First-principles data

With DFT-PBEsol, we obtain for orthorhombic Pb2Sn2S3Te in No. 25 (-3.6% uniaxial strain along [100]) a cell volume per atom of 26.5 Å3/atom.
With DFT-r2SCAN, we obtain for cubic VCd3 in No. 221 a cell volume per atom of 19.7 Å3/atom.
With CHGNet 0.3.0 (machine-learned potential), we obtain for orthorhombic Hf4TiAl3 in No. 69 (+4.5% biaxial strain in the (001) plane) a cell volume per atom of 19.9 Å3/atom.
Calculations on tetragonal NiPO4 in No. 88 (at 6 GPa) with DFT-r2SCAN yield a cell volume per atom of 10.2 Å3/atom.
Calculations on monoclinic AgCd2AlSe4 in No. 8 with PET-OMat-S (machine-learned potential) yield a cell volume per atom of 27.7 Å3/atom.
Measurements on Bi2Te3 (R-3m) find a volume of 33.95 Å³/atom (diffraction). With DFT-r2SCAN, we obtain for Bi2Te3 in R-3m a cell volume per atom of 33.6 Å3/atom.
Calculations on monoclinic BaAl4O7 in No. 15 (+3.6% uniaxial strain along [001]) with DFT-HSE06 yield a cell volume per atom of 14.1 Å3/atom.
With DFT-PBEsol, we obtain for Sr4CaZn in P4/mmm a cell volume per atom of 41.6 Å3/atom.
With SevenNet-0 (machine-learned potential), we obtain for orthorhombic Mn13Fe3 in No. 38 (+1.2% biaxial strain in the (100) plane) a cell volume per atom of 10.8 Å3/atom.
Calculations on hexagonal Ni7Sn in No. 187 (-3.6% biaxial strain in the (0001) plane) with DFT-PBEsol yield a cell volume per atom of 10.9 Å3/atom.
With DFT-PBEsol, we obtain for BaMgPb in P4/nmm a cell volume per atom of 33.0 Å3/atom.
Calculations on orthorhombic W2VSnS8 in No. 44 with rVV10 yield a cell volume per atom of 19.7 Å3/atom.